DFT results

PET-OMat-S (machine-learned potential) gives LaScO2S in P4mm (remark: without LO-TO splitting) a highest-frequency Γ mode without LO–TO splitting of 474 cm-1.
r²SCAN gives MgLa2FeO6 in R-3 (remark: doubtful; without LO-TO splitting) a highest-frequency Γ mode without LO–TO splitting of 684 cm-1.
GGA-PBEsol gives Ca2PdAu in Fm-3m (biaxially strained by +1% in the (110) plane) (remark: without LO-TO splitting) a highest-frequency Γ mode without LO–TO splitting of 215 cm-1.
MACE-MPA-0+D3(BJ) (machine-learned potential) gives AgAlSe2 in P3m1 (on the lattice of AgAlS2) (remark: without LO-TO splitting) a highest-frequency Γ mode without LO–TO splitting of 406 cm-1.
Experiment gives Si0.5Ge0.5 (diamond-type random alloy, Fd-3m) a highest zone-centre phonon of 490 cm⁻¹ (film, 300 K, Raman scattering). DFT-LDA gives wurtzite SiGe (+1.2% shear deformation between [11-20] and [0001]) (remark: without LO-TO splitting) a highest-frequency Γ mode without LO–TO splitting of 414 cm-1.
r²SCAN predicts that Ba5Ta4O15 in P-3m1 (+1% biaxial strain in the (0001) plane) (remark: without LO-TO splitting) has a highest-frequency Γ mode without LO–TO splitting of 855 cm-1.
As measured, BiSI (Pnma) has a highest zone-centre phonon of 284 cm⁻¹ (film, Raman). HSE06+D3 gives BiSI in P21/m (lattice parameters set to BiSBr values) (remark: without LO-TO splitting) a highest-frequency Γ mode without LO–TO splitting of 269 cm-1.
Experimentally, ZrO2 (monoclinic, P21/c) has a highest zone-centre phonon of 753 cm⁻¹ (powder, Raman spectroscopy). PET-OMat-S (machine-learned potential) predicts that rutile-type ZrO2 (remark: without LO-TO splitting) has a highest-frequency Γ mode without LO–TO splitting of 745 cm-1.
GGA-PBEsol gives Mn2B2Si in Cmmm (biaxially strained by -0.8% in the (001) plane) (remark: without LO-TO splitting) a highest-frequency Γ mode without LO–TO splitting of 982 cm-1.
r²SCAN gives BaMg2Cu2 in I4/mmm (lattice parameters set to CaMg2Cu2 values) (remark: without LO-TO splitting) a highest-frequency Γ mode without LO–TO splitting of 301 cm-1.
r²SCAN gives CrFe4Pd in F-43m (remark: without LO-TO splitting) a highest-frequency Γ mode without LO–TO splitting of 402 cm-1.
PET-OMAD-S (machine-learned potential) predicts that Ta6Cd3Ag in Amm2 (remark: without LO-TO splitting) has a highest-frequency Γ mode without LO–TO splitting of 195 cm-1.
GGA-PBEsol gives SrScZn2Ga2 in P-3m1 (lattice parameters set to SrYZn2Ga2 values) (remark: without LO-TO splitting) a highest-frequency Γ mode without LO–TO splitting of 204 cm-1.
DFT-LDA predicts that Cu2Si in Immm (remark: without LO-TO splitting) has a highest-frequency Γ mode without LO–TO splitting of 302 cm-1.
HSE gives Mo3B4 in Immm (remark: without LO-TO splitting) a highest-frequency Γ mode without LO–TO splitting of 794 cm-1.
GGA-PBEsol predicts that MgCd2HgTe4 in P-42m (under 3 GPa) (remark: without LO-TO splitting) has a highest-frequency Γ mode without LO–TO splitting of 275 cm-1.
GGA-PBEsol predicts that Ga2B2AsP3 in Pm (lattice parameters set to Al2B2AsP3 values) (remark: without LO-TO splitting) has a highest-frequency Γ mode without LO–TO splitting of 692 cm-1.
r²SCAN predicts that CaCu4P2 in R-3m (lattice parameters set to CaCu4As2 values) (remark: without LO-TO splitting) has a highest-frequency Γ mode without LO–TO splitting of 287 cm-1.
MACE-MPA-0 (machine-learned potential) gives CsAuCaTe2 in Cmme (remark: without LO-TO splitting) a highest-frequency Γ mode without LO–TO splitting of 209 cm-1.
HSE predicts that V2Ru in P-3m1 (remark: without LO-TO splitting) has a highest-frequency Γ mode without LO–TO splitting of 305 cm-1.
MACE-MPA-0 (machine-learned potential) predicts that AgCu2SbTe4 in I-42m (biaxially strained by +1.5% in the (110) plane) (remark: without LO-TO splitting) has a highest-frequency Γ mode without LO–TO splitting of 151 cm-1.
r²SCAN predicts that PbSn2ZnS4 in Cm (remark: without LO-TO splitting) has a highest-frequency Γ mode without LO–TO splitting of 322 cm-1.
GGA-PBEsol predicts that ZrIrIn5 in P4/mmm (remark: without LO-TO splitting) has a highest-frequency Γ mode without LO–TO splitting of 193 cm-1.
r²SCAN gives K2AlO2F in P-3m1 (remark: without LO-TO splitting) a highest-frequency Γ mode without LO–TO splitting of 678 cm-1.
r²SCAN gives MnCo2Ga3 in P4/mmm (biaxially strained by -1.2% in the (110) plane) (remark: without LO-TO splitting) a highest-frequency Γ mode without LO–TO splitting of 260 cm-1.
optPBE-vdW predicts that Pt2RhAl in P4/mmm (remark: without LO-TO splitting) has a highest-frequency Γ mode without LO–TO splitting of 225 cm-1.
Experiment gives unstrained InVO4 (Cmcm) a highest zone-centre phonon of 918 cm⁻¹ (Raman). GGA-PBEsol gives InVO4-III (biaxially strained by +0.75% in the (100) plane) (remark: without LO-TO splitting) a highest-frequency Γ mode without LO–TO splitting of 927 cm-1.
r²SCAN predicts that CuHg2BS4 in I-4 (under uniaxial strain of -0.75% in the [100] direction) (remark: without LO-TO splitting) has a highest-frequency Γ mode without LO–TO splitting of 601 cm-1.
r²SCAN predicts that CdAl4As4Te in R3m (remark: without LO-TO splitting) has a highest-frequency Γ mode without LO–TO splitting of 372 cm-1.
HSE gives Mo2Zn in P-3m1 (remark: without LO-TO splitting) a highest-frequency Γ mode without LO–TO splitting of 238 cm-1.
PET-MAD-S 1.6+D3(BJ) (machine-learned potential) predicts that Ga4TeS3 in P3m1 (biaxially strained by -1.5% in the (0001) plane) (remark: without LO-TO splitting) has a highest-frequency Γ mode without LO–TO splitting of 354 cm-1.
GGA-PBEsol gives SrAuSb in P-6m2 (remark: without LO-TO splitting) a highest-frequency Γ mode without LO–TO splitting of 158 cm-1.